Compound & Space group & System & observed & Method & Remark & Result \\
\hline
AlBa$_{2}$O$_{6}$Ta & P4/mmm, no. 123 & - & - & SevenNet-l3i5+D3(BJ) (machine-learned potential) & - & shear modulus (Hill average) 101.8 GPa; Young's modulus (Hill average) 251.3 GPa; elastic constant C11 305.6 GPa; elastic constant C12 102.0 GPa; elastic constant C13 103.2 GPa; elastic constant C33 210.4 GPa \\
InN & - & - & C12 = 104 GPa (298 K); InN (P63mc): C11 = 225 GPa (film, grazing-incidence inelastic x-ray scattering), C13 = 108 GPa (film, grazing-incidence inelastic x-ray scattering), C33 = 265 GPa (film, grazing-incidence inelastic x-ray scattering) & PET-OMat-S (machine-learned potential) & - & shear modulus (Hill average) 55.64 GPa; Young's modulus (Hill average) 144.4 GPa; elastic constant C11 198.5 GPa; elastic constant C12 84.20 GPa; elastic constant C13 76.81 GPa; elastic constant C33 198.6 GPa \\
As$_{2}$BNi$_{6}$ & P$\bar{6}$2m, no. 189 & - & - & MACE-MPA-0 (machine-learned potential) & - & shear modulus (Hill average) 54.65 GPa; Young's modulus (Hill average) 148.9 GPa; elastic constant C11 269.2 GPa; elastic constant C12 143.2 GPa; elastic constant C13 153.6 GPa; elastic constant C33 201.3 GPa \\
Mo$_{3}$TaW$_{4}$ & Cmmm, no. 65 & - & - & EAM (force field) & - & shear modulus (Hill average) 129.8 GPa; Young's modulus (Hill average) 337.1 GPa; Poisson's ratio (Hill average) 0.299; longitudinal speed of sound in a polycrystal 5.384 km/s; transverse speed of sound in a polycrystal 2.885 km/s; elastic Debye temperature 380.4 K \\
wurtzite GaN & P63mc & - & shear modulus = 123 GPa (isotropic average of measured elastic constants), Young's modulus = 323 GPa (single crystal, 298 K), C11 = 373 GPa (wurtzite, 300 K), C12 = 145 GPa (298 K), C13 = 106 GPa (single crystal, 300 K) & GGA-PBEsol & - & shear modulus (Hill average) 108.2 GPa; Young's modulus (Hill average) 272.4 GPa; elastic constant C11 346.0 GPa; elastic constant C12 127.3 GPa; elastic constant C13 91.62 GPa \\
MgAg3 & Pm-3m & on the lattice of MgPd3 & - & CHGNet 0.3.0 (machine-learned potential) & - & shear modulus (Hill average) 32.53 GPa; Young's modulus (Hill average) 91.14 GPa; elastic constant C11 174.4 GPa; elastic constant C12 142.4 GPa; elastic constant C44 52.15 GPa; Poisson's ratio (Hill average) 0.401 \\
Sc2O2Te & I4/mmm & - & - & SevenNet-0 (machine-learned potential) & - & shear modulus (Hill average) 30.47 GPa; Young's modulus (Hill average) 80.30 GPa; elastic constant C11 158.8 GPa; elastic constant C12 81.62 GPa; elastic constant C13 34.20 GPa; elastic constant C33 90.71 GPa \\
AlSb & F-43m & - & shear modulus = 32.5 GPa (isotropic average), Young's modulus = 83 GPa (polycrystal, 298 K), C11 = 87.65 GPa, C12 = 43.41 GPa (single crystal, 298 K), C44 = 41.5 GPa (single crystal, 298 K, adiabatic), Poisson's ratio = 0.33 (zincblende) & PET-OMat-S (machine-learned potential) & - & shear modulus (Hill average) 28.23 GPa; Young's modulus (Hill average) 71.11 GPa; elastic constant C11 75.04 GPa; elastic constant C12 36.37 GPa; elastic constant C44 36.38 GPa; Poisson's ratio (Hill average) 0.259 \\
ZnAl2O4 spinel & Fd-3m & - & shear modulus = 95.1 GPa (gahnite, Voigt-Reuss-Hill average, Brillouin scattering), Young's modulus = 230 GPa (ceramic), C11 = 295 GPa (spinel, single crystal, 298 K, Brillouin scattering), C12 = 163 GPa (spinel, single crystal, 298 K, Brillouin scattering), C44 = 139 GPa (spinel, single crystal, 298 K, Brillouin scattering) & r²SCAN & - & shear modulus (Hill average) 109.7 GPa; Young's modulus (Hill average) 280.9 GPa; elastic constant C11 306.0 GPa; elastic constant C12 166.2 GPa; elastic constant C44 148.5 GPa \\
InO$_{2}$ScSe & P2/m, no. 10 & - & - & MACE-MPA-0 (machine-learned potential) & - & shear modulus (Hill average) 39.27 GPa; Young's modulus (Hill average) 100.3 GPa \\
MnRu$_{4}$ & R$\bar{3}$m, no. 166 & - & - & MACE-MPA-0 (machine-learned potential) & - & shear modulus (Hill average) 154.3 GPa; Young's modulus (Hill average) 380.6 GPa; elastic constant C11 471.5 GPa; elastic constant C12 123.3 GPa; elastic constant C13 115.6 GPa; elastic constant C33 489.2 GPa \\
GeMg$_{4}$O$_{8}$Zr & C2/m, no. 12 & - & - & SevenNet-l3i5 (machine-learned potential) & - & shear modulus (Hill average) 64.08 GPa; Young's modulus (Hill average) 165.7 GPa; Poisson's ratio (Hill average) 0.293; longitudinal speed of sound in a polycrystal 7.385 km/s; transverse speed of sound in a polycrystal 3.999 km/s; elastic Debye temperature 588.3 K \\
Nb$_{3}$Se$_{8}$Ta & P2/m, no. 10 & - & - & SevenNet-0 (machine-learned potential) & - & shear modulus (Hill average) 35.50 GPa; Young's modulus (Hill average) 84.55 GPa; Poisson's ratio (Hill average) 0.191; longitudinal speed of sound in a polycrystal 3.803 km/s; transverse speed of sound in a polycrystal 2.351 km/s; elastic Debye temperature 269.5 K \\
Mn$_{3}$NNi & P$\bar{4}$m2, no. 115 & - & - & MACE-MPA-0 (machine-learned potential) & doubtful & shear modulus (Hill average) 98.46 GPa; Young's modulus (Hill average) 226.4 GPa; highest zone-centre vibration of the computed cell 702.2 cm⁻¹; Poisson's ratio (Hill average) 0.150; longitudinal speed of sound in a polycrystal 5.658 km/s; transverse speed of sound in a polycrystal 3.631 km/s \\
As$_{2}$In$_{4}$PSb & Pmm2, no. 25 & - & - & GGA-PBEsol & doubtful & shear modulus (Hill average) 25.77 GPa; Young's modulus (Hill average) 66.68 GPa; Poisson's ratio (Hill average) 0.294; Vickers hardness (empirical estimate) 3.891 GPa; longitudinal speed of sound in a polycrystal 4.021 km/s; transverse speed of sound in a polycrystal 2.173 km/s \\
AlN & P$\bar{6}$m2, no. 187 & - & AlN (P63mc): shear modulus = 131 GPa (ceramic, average over several tests, plate impact tests); AlN (phase not stated): Young's modulus = 310 GPa (ceramic, liquid-phase sintered) & rev-vdW-DF2 & - & shear modulus (Hill average) 49.91 GPa; Young's modulus (Hill average) 129.1 GPa; elastic constant C11 405.6 GPa; elastic constant C12 276.9 GPa; elastic constant C13 32.22 GPa \\